Computed values

1. NbAs (I41md, No. 109): PET-OMAD-S (machine-learned potential) elastic modulus C44 76.71 GPa, Poisson's ratio (Voigt–Reuss–Hill average) 0.290, polycrystalline longitudinal sound velocity 5.618 km/s, shear sound speed (polycrystalline) 3.053 km/s, Debye temperature (elastic) 392.8 K; vs observed: Debye temperature = 450 K (Weyl semimetal phase, single crystal, calorimetric, thermal relaxation calorimetry)